HfCuSiAs (P4/nmm): theory against experiment

### Lattice constant a
| source | value | notes |
|---|---|---|
| experiment | 3.634 Å | - |
| r2SCAN | 3.619 Å | calculated |
| PBEsol | 3.622 Å | calculated |

### Lattice constant c
| source | value | notes |
|---|---|---|
| experiment | 9.601 Å | - |
| r2SCAN | 9.672 Å | calculated |
| PBEsol | 9.503 Å | calculated |